DFT results

PET-OMat-S (machine-learned potential) gives AgCu2Al2 (R3m) a bulk modulus of 107 GPa. SevenNet-0 (machine-learned potential) predicts that Ir2PtNiSi4 (Pm) has a bulk modulus of 161 GPa. DFT (PBE) predicts that Mg2ZrGeO6 (R3) has a bulk modulus of 149 GPa. GFN1-xTB (tight binding) gives B2NAs (P3m1) a bulk modulus of 231 GPa. PET-OMat-S (machine-learned potential) predicts that TaNi6Ge3Si3 (P-6m2) has a bulk modulus of 164 GPa. PET-MAD-S 1.6 (machine-learned potential) gives rutile TiO2 (P42/mnm) a bulk modulus of 217 GPa. Experimentally, it has a bulk modulus of 210.6 GPa (rutile, 298 K, Reuss value from single-crystal elastic constants). MACE-MPA-0 (machine-learned potential) gives Ta4Co7Ge6 (Im-3m) a bulk modulus of 200 GPa. r2SCAN+rVV10 gives L12 MnPt3 (Pm-3m) a bulk modulus of 239 GPa. r2SCAN meta-GGA gives NbAs (I41md) a bulk modulus of 171 GPa. When NbAs (I41md) is measured, the bulk modulus is 179.6 GPa (tetragonal, powder, 300 K, high-pressure XRD). DFT (PBEsol) predicts that orthorhombic platinum silicide has a bulk modulus of 197 GPa. PET-OMAD-S (machine-learned potential) predicts that Cu2Al2SSe3 (C2) has a bulk modulus of 74 GPa. DFT (PBE) predicts that ordered Cd0.5Mg0.5Te (P3m1) has a bulk modulus of 35 GPa. DFT (PBEsol) predicts that MgSiNSb (P3m1) has a bulk modulus of 62 GPa. rigid-ion Morse (force field) gives Mg2GeSiO6 (R3) a bulk modulus of 194 GPa. MACE-MPA-0 (machine-learned potential) predicts that ordered Sn0.5Ge0.5S (Cm) has a bulk modulus of 35 GPa. PET-OMat-S (machine-learned potential) gives In2NiSn (P4/mmm) a bulk modulus of 58 GPa. DFT-LDA gives silver (Fm-3m) a bulk modulus of 139 GPa. Measurements on Ag (Fm-3m) find a bulk modulus of 103.6 GPa (fcc, 298 K). r2SCAN meta-GGA gives Te (Pm-3m) a bulk modulus of 55 GPa. When Te (trigonal chain structure, P3121) is measured, the bulk modulus is 19.4 GPa (high-pressure x-ray diffraction). EAM (force field) predicts that Fe3CoPdCu (Amm2) has a bulk modulus of 139 GPa. MACE-MPA-0 (machine-learned potential) predicts that PbSrHf2O6 (Fm-3m) has a bulk modulus of 171 GPa. revPBE gives rock-salt silver chloride (Fm-3m) a bulk modulus of 33 GPa. Experiment gives it a bulk modulus of 44 GPa. DFT (PBEsol) gives In2GaAl2P5 (R3m) a bulk modulus of 77 GPa. MACE-MPA-0 (machine-learned potential) gives Mn3PtNi8 (C2/m) a bulk modulus of 191 GPa. r2SCAN meta-GGA gives beta′-MgAg a bulk modulus of 71 GPa. In experiments on it, the bulk modulus is 67.6 GPa (beta', single crystal, 150 K, from single-crystal elastic constants). PET-OMat-S (machine-learned potential) gives Al3PAsSb (P3m1) a bulk modulus of 62 GPa. SevenNet-l3i5 (machine-learned potential) gives In2GaAlS6 (R3) a bulk modulus of 81 GPa. PBE+D3(BJ) predicts that Na2MgF4 (I4/mmm) has a bulk modulus of 58 GPa. PET-OMat-S (machine-learned potential) gives La2RuAlO6 (P4/mmm) a bulk modulus of 190 GPa. DFT (PBE) gives CdHg5Se6 (Pm) a bulk modulus of 43 GPa. DFT (PBE) gives Sc3BSn (Pm-3m) a bulk modulus of 83 GPa. PET-OMat-S (machine-learned potential) predicts that Pt2PdCoSi4 (Pm) has a bulk modulus of 171 GPa. DFT-LDA gives LiAu3O2 (R-3m) a bulk modulus of 117 GPa.